crystal, symmetry, system, measured, method, remark, maximum zone-center phonon frequency (no LO-TO splitting) [cm-1]
copper(II) selenide, "P4/nmm, no. 129", uniaxially strained by +1.6% along [110], "unstrained CuSe (hexagonal CuSe, P63/mmc): highest zone-centre phonon 262 cm⁻¹ (powder, micro-Raman spectroscopy)", PBE+D3(BJ), without LO-TO splitting, 237
SrNa4Te2F2, "P4/mmm, no. 123", -, -, PBE+D3(BJ), without LO-TO splitting, 249
Co3IrGeSi3, "R3, no. 146", at a pressure of 3 GPa, -, GGA-PBEsol, without LO-TO splitting, 418
titanium orthosilicate, "C2, no. 5", -, -, rigid-ion Morse (force field), without LO-TO splitting, 1066
InSc2N3, "P-3m1, no. 164", +2% isotropic strain within the (0001) plane, -, DFT-LDA, without LO-TO splitting, 606
Si2GeSn, "P-4m2, no. 115", -1% isotropic strain within the (110) plane, -, PET-MAD-S 1.6 (machine-learned potential), without LO-TO splitting, 380
tetragonal diplatinum silicide, -, +1.2% isotropic strain within the (110) plane, -, MACE-MPA-0 (machine-learned potential), doubtful; without LO-TO splitting, 300
L12 Ru3Nb, -, at a pressure of 10 GPa, -, optB88-vdW, without LO-TO splitting, 218
HgSiCSe, -, "nanosheet, +1.5% equibiaxial in-plane strain", -, GGA-PBE, without LO-TO splitting, 758
half-Heusler PtTiGe, -, -1% isotropic strain within the (111) plane, -, GGA-PBEsol, without LO-TO splitting, 255
perovskite-type Rh3LaB, -, uniaxially strained by +2.25% along [001], -, MACE-MPA-0 (machine-learned potential), without LO-TO splitting, 430
TaSbO5, Pm, "+3.6% uniaxial strain along [010], other dimensions held", -, GGA-PBE, without LO-TO splitting, 851